DFT results

* hexagonal CrTiP [P-62m, no. 189]: HSEsol volume 12.1 Å³/atom; vs measured: volume 12.96 Å³/atom (diffraction)
* orthorhombic ordered Sn0.5Ge0.5Se [Imma, no. 74]: r2SCAN meta-GGA density 5.869 g/cm³, mean distance to the nearest neighbour 2.880 Å, lattice constant a 8.229 Å, lattice constant b 11.65 Å, lattice constant c 8.246 Å
* trigonal V2WSe4Te2 [P3m1, no. 156], NM calculation: rev-vdW-DF2 volume 22.2 Å³/atom
* tetragonal Al5Co2Ta [I4/mmm, no. 139], at p = 1.5 GPa: HISS+SOC calculated band gap 0.00 eV
* bcc W, -1.5% strain along the [110] axis, no transverse cell relaxation: HSEsol calculated band gap 0.00 eV; vs measured: unstrained W (Im-3m): band gap 0 eV (a metal, no gap)
* tetragonal WHg3N4 [I-42m, no. 121], [001] axis strained uniaxially by +1%: r2SCAN meta-GGA energy relative to the unstrained cell 0.285 meV/atom, uniaxial stress, positive in tension 0.605 GPa
* tetragonal Rh2ScLuTe2 [P-4m2, no. 115]: MS2 formation energy -1.10 eV/atom
* hexagonal CdRbCO3F [P-6m2, no. 187]: DFT (PBEsol) formation energy -1.76 eV/atom
* YAB (Al3YB4O12), at p = 16 GPa: HLE17 (remark: doubtful) mean electron effective mass 3.26 m_e
* double perovskite RuLuBa2O6, starting from the R-3 structure: r2SCAN meta-GGA (remark: not the ground state) net magnetic moment 0.30 μB/atom
* trigonal WTa2N3 [P3, no. 143], -1.5% isotropic strain within the (0001) plane: r2SCAN meta-GGA strain normal to the (0001) plane 0.984 %
* PtNi15 [P-6m2]: DFT (PBEsol) net magnetic moment 0.60 μB/atom
* monoclinic C10H24N2NiO6 [C2, no. 5], at p = 3 GPa: vdW-DF-cx largest spin moment on one atom 1.561 μB
* trigonal PdFe5 [P-3m1, no. 164]: DFT (PBEsol) largest spin moment on one atom 2.780 μB
* rhombohedral MgLi2C2O6 [R-3, no. 148]: DFT (PBEsol) volume 9.1 Å³/atom
* monoclinic ordered Zr2FePtSb0.5As1.5 [C2, no. 5], under biaxial strain of -4.5% in the (100) plane, other dimensions fixed: HSE06 hybrid DFT calculated band gap 1.68 eV
* tetragonal Al5NiCoRu3 [P4mm, no. 99], at p = 4 GPa: PET-OMat-S (machine-learned potential) volume 12.7 Å³/atom
* L10 FeNi, +1.12% shear, axes [001] and [100]: DFT (PBEsol) net magnetic moment 1.58 μB/atom; vs measured: unstrained FeNi (alloy, Fm-3m): saturation moment per atom 1.64 μB (magnetic induction)
* IrRh6In [P4/mmm], -1.5% uniaxial strain along [001]: r2SCAN+SOC volume 14.4 Å³/atom
* Ta2PdPtGe2 [Pmc21]: r2SCAN meta-GGA density of states within about 0.4 eV of the Fermi level 0.497 states/eV per atom
* orthorhombic VNb15 [Cmmm, no. 65]: DFT (PBEsol) density of states within about 0.4 eV of the Fermi level 1.403 states/eV per atom
* orthorhombic PbCdLi2O4 [Cmmm, no. 65]: r2SCAN meta-GGA calculated band gap 0.34 eV
* rhombohedral NbFeBiSrO6 [R3, no. 146]: mBEEF calculated band gap 0.93 eV
* cubic TlCu7 [Fm-3m, no. 225]: r2SCAN+SOC formation energy 0.16 eV/atom